Calculated properties

Task: estimate the AM05 result for Al₂CoIr₂ReTi₂ [P4̄m2].
Answer: density of states within about 0.2 eV of the Fermi level 0.308 states/eV per atom and largest spin moment on one atom 0.001 μB

Task: estimate the DFT-r2SCAN result for IrRu₇ [Fm3̄m].
Answer: density of states within about 0.2 eV of the Fermi level 0.956 states/eV per atom

Q: What does rev-vdW-DF2 give for S₂Se₄Ta₂Zr [P3m1]?
A: The density of states within about 0.2 eV of the Fermi level is 0.654 states/eV per atom.

Task: estimate the DFT-PBEsol result for MoPt₅ [P4/mmm].
Answer: density of states within about 0.2 eV of the Fermi level 1.204 states/eV per atom

Task: estimate the vdW-DF3-opt1 result for Al₃NiY₃Zn₂ [P6̄2m] (+2% axial strain in the [0001] direction).
Answer: density of states within about 0.2 eV of the Fermi level 0.732 states/eV per atom and uniaxial stress, positive in tension 0.474 GPa

Q: What does DFT-PBEsol give for CoNiSb₂Zr₂ [P4̄m2]?
A: The density of states within about 0.2 eV of the Fermi level is 0.443 states/eV per atom, the shear modulus (Hill average) is 75.89 GPa, the Young's modulus (Hill average) is 193.5 GPa, the elastic constant C11 is 239.3 GPa, the elastic constant C12 is 109.9 GPa and the elastic constant C13 is 80.48 GPa.

Q: What does DFT-PBEsol give for NbMnAl [P63/mmc] (on the lattice of NbMnGa)?
A: The density of states within about 0.2 eV of the Fermi level is 0.726 states/eV per atom, the spin polarisation near the Fermi level is -22.46 %, the largest spin moment on one atom is 2.293 μB, the magnetocrystalline anisotropy (positive for an easy axis) is 0.039 meV/atom, the magnetocrystalline anisotropy per volume (positive for an easy axis) is 0.430 MJ/m³ and the orbital moment of the most magnetic element is 0.039 μB.

Experimentally, unstrained CaMn2Sb2 (P-3m1) has an ordered moment of 3.46 μB (for Mn, neutron diffraction).
Task: estimate the DFT-r2SCAN result for CaMn₂Sb₂ [P3̄m1] ((0001) plane strained biaxially by +2%) (remark: not the ground state).
Answer: density of states within about 0.2 eV of the Fermi level 0.552 states/eV per atom, spin polarisation near the Fermi level -11.44 % and largest spin moment on one atom 4.036 μB

Task: estimate the rev-vdW-DF2 result for Tl2Sc2As2O [I4/mmm].
Answer: density of states within about 0.2 eV of the Fermi level 0.150 states/eV per atom

Q: What does SCAN+rVV10 give for ScVIr6 [P4/mmm] (+0.75% shear strain between [100] and [001])?
A: The density of states within about 0.2 eV of the Fermi level is 0.705 states/eV per atom.

Q: What does DFT-r2SCAN give for GeNb₂Ti [Cmcm]?
A: The density of states within about 0.2 eV of the Fermi level is 0.701 states/eV per atom, the shear modulus (Hill average) is 52.04 GPa, the Young's modulus (Hill average) is 141.2 GPa, the Poisson's ratio (Hill average) is 0.357, the longitudinal speed of sound in a polycrystal is 5.542 km/s and the transverse speed of sound in a polycrystal is 2.613 km/s.

Q: What does r2SCAN+rVV10 give for Al₂Mo₄Nb₃ [P3̄m1]?
A: The density of states within about 0.2 eV of the Fermi level is 0.588 states/eV per atom.